DFT results

Experimentally, YF3 (Pnma) has an electronic permittivity of 2.397 (along b, 295 K, polarized infrared reflectance). Calculations on YF3 (P-3c1, trigonal) with r2SCAN yield an optical dielectric constant calculated with r2SCAN of 2.65.

Calculations on Cu3PSe2S2 (C2, monoclinic) with r2SCAN yield an optical dielectric constant calculated with r2SCAN of 11.03.

Calculations on Sr4Ti4Ge5O22 (P2_1/c, monoclinic) with r2SCAN yield an optical dielectric constant calculated with r2SCAN of 3.92.

With r2SCAN, we obtain for Li2ZnGeSe2S2 (Pmn2_1, orthorhombic) an optical dielectric constant calculated with r2SCAN of 5.02.

With r2SCAN, we obtain for Zn2Ti3O8 (P6_3mc, hexagonal) an optical dielectric constant calculated with r2SCAN of 5.25.

Calculations on Li4Ba3Si2N6 (C2/m, monoclinic) with r2SCAN yield an optical dielectric constant calculated with r2SCAN of 5.42.

With r2SCAN, we obtain for NaScZr2S6 (P-31m, trigonal) an optical dielectric constant calculated with r2SCAN of 6.21.

Calculations on Ag2CdGeSeS3 (Pc, monoclinic) with r2SCAN yield an optical dielectric constant calculated with r2SCAN of 6.69.

Calculations on BaHgS2 (Pmc2_1, orthorhombic) with r2SCAN yield an optical dielectric constant calculated with r2SCAN of 6.12.

With r2SCAN, we obtain for Na2MgHfTe4 (P2/m, monoclinic) an optical dielectric constant calculated with r2SCAN of 8.57.

With r2SCAN, we obtain for LuAuO2 (P63/mmc) an optical dielectric constant calculated with r2SCAN of 5.44.

Calculations on LiAlGeTe4 (I-4, tetragonal) with r2SCAN yield an optical dielectric constant calculated with r2SCAN of 8.08.

Experimentally, Si (Fd-3m) has an electronic permittivity of 11.9 (300 K). With r2SCAN, we obtain for open-framework Si (Si24) an optical dielectric constant calculated with r2SCAN of 11.38.

Calculations on Cu2AlBTe4 (I-4, tetragonal) with r2SCAN yield an optical dielectric constant calculated with r2SCAN of 9.87.

With r2SCAN, we obtain for SrLaAlTiO6 (F-43m, cubic) an optical dielectric constant calculated with r2SCAN of 4.78.

Calculations on Sc2GeSe4 (R-3m) with r2SCAN yield an optical dielectric constant calculated with r2SCAN of 10.22.